First-principles data

compound; space group; system; theory; remark; result; experimental value
SiC; P63/mmc; -; revPBE; doubtful: it includes the strain energy of another functional's geometry; ΔE (vs. P3m1 phase) 794.2 meV/atom; -
In2YAlN4; P1; -; DFT (LDA); -; configurational energy (I-4 ordering taken as zero) -4.476 meV/atom; -
WMoS4; -; sheet, +1% uniaxial strain along a shortest lattice vector; HSE06@PBE; -; conduction band minimum below the vacuum level 3.66 eV; -
LaLuTaNbO8; P2; -1% biaxial strain in the (010) plane; MACE-MPA-0 (machine-learned potential); -; mean atomic volume 13.1 Å^3/atom; -
MoSSe; P-6m2; +2% biaxial strain in the (0001) plane; DFT (LDA); -; lowest q = 0 optical phonon frequency ν_opt (minus sign if imaginary) 30.85 cm^-1; -
1T-TaSe2; -; -1% biaxial strain in the (0001) plane; r2SCAN+rVV10; -; lowest q = 0 optical phonon frequency ν_opt (minus sign if imaginary) 151.5 cm^-1; -
ZnGeN2; R3m; +0.8% biaxial strain in the (0001) plane; DFT (LDA); -; mean atomic volume 11.4 Å^3/atom; unstrained ZnGeN2 (Pna21): volume 11.40 Å³/atom (diffraction)
InGa3P3As; Cm; -3% biaxial strain in the (001) plane; PET-OMat-S (machine-learned potential); -; mean atomic volume 22.0 Å^3/atom; -
Hf3S3Te2Se; P31m; -; rev-vdW-DF2; doubtful; mean density of states in a window of roughly ±0.2 eV centred on E_F 0.089 states/eV per atom; -
Sr2ZrSnO6; P4/mmm; at 9 GPa; DFT-PBE; -; volume change -5.253 %; -
CdS; P3121; -; DFT (LDA); doubtful; energy difference ΔE with respect to the zincblende phase 28.51 meV/atom; -
MgLiSn; F-43m; -; PET-OMat-S (machine-learned potential); without LO-TO splitting; highest phonon wavenumber at q = 0 (without LO–TO splitting) 374 cm^-1; -
IrPt3Si4; I4mm; -; DFT-PBEsol; doubtful: it includes the strain energy of another functional's geometry; formation enthalpy -0.66 eV per atom; -
Ba2ZrTiO6; Fm-3m; +1.5% biaxial strain in the (001) plane, other dimensions held; DFT-PBEsol; -; "strain energy E_s 7.051 meV/atom; mean biaxial stress (tension positive) 5.712 GPa"; -
Cd3Zn5S5Se3; Cm; -; Stillinger-Weber (force field); -; bulk modulus 72 GPa; -
Ag2BiO3; Pc; +1.12% shear strain between [100] and [010]; DFT-r2SCAN; -; "average nearest-neighbor distance 2.149 Å; shortest O–neighbor distance in the first coordination shell 2.091 Å; distance from oxygen to the furthest atom in its first coordination sphere 2.344 Å"; -
HfGeSi4N8; Pm; +2.25% uniaxial strain along [010], other dimensions held; DFT-PBEsol; -; "average nearest-neighbor distance 1.770 Å; shortest Hf–neighbor distance in the first coordination shell 1.962 Å; distance from hafnium to the furthest atom in its first coordination sphere 2.042 Å"; -
Sr2MnTeO6; I4/m; -; DFT-r2SCAN; not the ground state; maximum spin magnetic moment on a single atom 4.053 μB; -
CeO2; I41/amd; -; DFT-PBEsol; -; relative energy (fluorite-type polymorph taken as zero) 198.8 meV/atom; -
PdCuAuSn; Pmm2; -3.6% biaxial strain in the (100) plane; MACE-MPA-0 (machine-learned potential); -; mean atomic volume 16.4 Å^3/atom; -
SrCd2PAs; P4mm; -; DFT-r2SCAN; -; "ρ 4.963 g/cm^3; average nearest-neighbor distance 2.727 Å; unit-cell parameter a 4.421 Å; unit-cell parameter c 7.162 Å; mean distance between the cadmium site and the 8 closest atoms 2.938 Å"; -
zinc-blende ZrC; F-43m; -; DFT-r2SCAN; -; mean atomic volume 16.5 Å^3/atom; ZrC (Fm-3m): volume 12.98 Å³/atom (298 K, diffraction)
BaSrZrRuO6; Pmmm; -; MACE-MPA-0 (machine-learned potential); -; lowest q = 0 optical phonon frequency ν_opt (minus sign if imaginary) 31.83 cm^-1; -
L12 TiCo3; Pm-3m; -; DFT-PBEsol; without LO-TO splitting; highest phonon wavenumber at q = 0 (without LO–TO splitting) 292 cm^-1; -